Simulation summary

GdPd₃ (Pm3̄m) by GGA-PBE => formation energy -0.84 eV atom⁻¹ [observed: formation enthalpy = -0.826 eV/atom (powder, direct synthesis calorimetry)]
KH3PO4F (P1) by r2SCAN+rVV10 => formation energy -1.94 eV atom⁻¹
BaGa(BO₃)F₂ (P6₃/m) by r2SCAN+rVV10 => formation energy -3.11 eV atom⁻¹
LiAu₃Pb₃Bi (P6₃mc) by r²SCAN => formation energy -0.16 eV atom⁻¹
Sr₂PdH₄ (R3m) by r2SCAN+rVV10 => formation energy -0.54 eV atom⁻¹
CsBePO₄ (Pnma) by r2SCAN0 => formation energy -2.75 eV atom⁻¹
Ac₂O₂Te (I4/mmm) by r²SCAN => formation energy -3.29 eV atom⁻¹
HfIBr₂ (C2/m) by HSEsol => formation energy -1.31 eV atom⁻¹
SbTe2 (C2/m) by r2SCAN+rVV10 => formation energy -0.07 eV atom⁻¹
Cu₂ZnGeS₄ (P4̄2m) by r²SCAN => formation energy -0.55 eV atom⁻¹
Au₄Sn₅ (P6₃/mmc) by r²SCAN => formation energy -0.10 eV atom⁻¹
Cs3TeI (Pnma) by GGA-PBE => formation energy -1.21 eV atom⁻¹
Sr₅BiNi₂O₁₀ (I4/mmm) by r²SCAN => formation energy -2.20 eV atom⁻¹
LuY(BO₃)₂ (P2₁) by GGA-PBE => formation energy -3.06 eV atom⁻¹
hexagonal La(OH)₃ (P6₃/m) by r2SCAN+rVV10 => formation energy -2.12 eV atom⁻¹ [observed: formation enthalpy = -1410 kJ/mol (298.15 K)]
LiB₃O₅ (P2₁) by r2SCAN+rVV10 => formation energy -2.55 eV atom⁻¹ [observed: Li2B6O10 (Pna21): formation enthalpy = -1113.7 kcal/mol (polycrystal, 298 K, solution calorimetry)]
KAg₂PS₄ (I4̄2m) by r²SCAN => formation energy -0.60 eV atom⁻¹
KSb(BF₄)F₃ (P6₃) by GGA-PBE => formation energy -2.71 eV atom⁻¹
LiMn₂N₂ (I4/mmm) by r²SCAN => formation energy -0.58 eV atom⁻¹
Rb₂PdAs₂ (Cmcm) by r²SCAN => formation energy -0.61 eV atom⁻¹
La₄CuO₇ (C2/m) by r²SCAN => formation energy -3.22 eV atom⁻¹
LiAgMgS₂ (P2/m) by GGA-PBE => formation energy -0.93 eV atom⁻¹
WOs₃B (P6₃/mmc) by r²SCAN => formation energy 0.10 eV atom⁻¹
BaTiSe₃ (Cmc2₁) by r²SCAN => formation energy -1.76 eV atom⁻¹